At the optB88-vdW level, ScGe2InTe5 (space group P3m1) (under 4 GPa pressure) shows a volume of 28 Å³ per atom. According to PBE, TiNbV2N4 (space group P3m1) has a volume of 11 Å³ per atom. According to rev-vdW-DF2, WTaS4 (space group P-6m2) (under 1.5 GPa pressure) has a volume of 18 Å³ per atom. According to PBEsol, RuCo3NiSi10 (space group Imm2) (+1% biaxial strain parallel to (001)) has a volume of 13 Å³ per atom. As measured, NiO (Fm-3m) has a volume of 9.11 Å³/atom (diffraction). According to SevenNet-l3i5 (machine-learned potential), NiO (space group R-3m) has a volume of 9 Å³ per atom. According to PBE+U, Ni2InVO6 (space group R3) has a volume of 11 Å³ per atom. At the PBEsol level, CdB2HfO6 (space group R-3) (under 6 GPa pressure) shows a volume of 10 Å³ per atom. When Cu2O (Pn-3m) at ambient pressure is measured, the volume is 12.97 Å³/atom (diffraction). According to rigid-ion Morse (force field), Cu2O (space group Pn-3m) (under 9 GPa pressure) has a volume of 12 Å³ per atom. At the MACE-MPA-0 (machine-learned potential) level, FeMnNiPt (space group P4/mmm) shows a volume of 13 Å³ per atom. At the r²SCAN+SOC level, Li4GeCO6 (space group C2) (under 16 GPa pressure) shows a volume of 8 Å³ per atom. According to PET-OMat-S (machine-learned potential), K2ZrWO6 (space group P4/mmm) (under 6 GPa pressure) has a volume of 13 Å³ per atom. According to RPBE, MoSiC2 (space group P-4m2) has a volume of 12 Å³ per atom. According to PBEsol, La2NiLiSb4 (space group P-4m2) has a volume of 24 Å³ per atom. According to rev-vdW-DF2, SrZn2N2 (space group P2/m) (-1.6% [100] uniaxial strain) has a volume of 15 Å³ per atom. Experimentally, Sn (I41/amd) has a volume of 27.06 Å³/atom (298 K, diffraction). At the PBEsol level, simple cubic Sn shows a volume of 28 Å³ per atom. At the PBEsol level, Na2Li2TeSe3 (space group P3m1) shows a volume of 23 Å³ per atom. According to MACE-MPA-0 (machine-learned potential), SrGaAlTe4 (space group I222) has a volume of 34 Å³ per atom. According to PBEsol, In3NAsSb (space group P3m1) (under 1.5 GPa pressure) has a volume of 25 Å³ per atom. At the PBEsol level, Al3Te2S (space group I4/mmm) (under 3 GPa pressure) shows a volume of 21 Å³ per atom. According to PBEsol, MgCd2ZnS4 (space group Cm) has a volume of 23 Å³ per atom. At the PBE+U level, Ba5ScMn2O10 (space group I4/mmm) shows a volume of 16 Å³ per atom. At the r2SCAN level, RuCoAl2 (space group P4/mmm) (at 6 GPa) shows a volume of 12 Å³ per atom. Experimentally, unstrained Ta5N6 (P63/mcm) has a volume of 10.92 Å³/atom (diffraction). According to PET-OMat-S (machine-learned potential), Ta5N6 (space group P63/mcm) (+0.8% uniaxial strain along [11-20]) has a volume of 11 Å³ per atom. At the PBEsol level, LaYRu6Si4 (space group Pmmm) shows a volume of 16 Å³ per atom. According to PET-OMat-S (machine-learned potential), Sn2HF (space group P-4m2) (under 6 GPa pressure) (remark: doubtful: it relaxed to a cell whose proportions differ from the given one's by over 8%) has a volume of 17 Å³ per atom. According to WC, CoTi (space group Pm-3m) has a volume of 13 Å³ per atom. According to SevenNet-0 (machine-learned potential), HfNb4C2N3 (space group R3m) (under 16 GPa pressure) has a volume of 11 Å³ per atom. According to PBEsol, Mg3Zn3Al4N8 (space group C2) (+1.5% uniaxial strain along [010]) has a volume of 11 Å³ per atom. At the SevenNet-l3i5 (machine-learned potential) level, PtIrGeSi (space group Pm) shows a volume of 16 Å³ per atom. At the PBE level, Ca2Co5C4 (space group Fmmm) shows a volume of 11 Å³ per atom. At the PBEsol level, Ti2N2O (space group Cmc2_1) (-1% [100] uniaxial strain) shows a volume of 16 Å³ per atom. According to PET-OMAD-S (machine-learned potential), GaAl (space group R-3m) (-1% biaxial strain in the (0001) plane) has a volume of 17 Å³ per atom.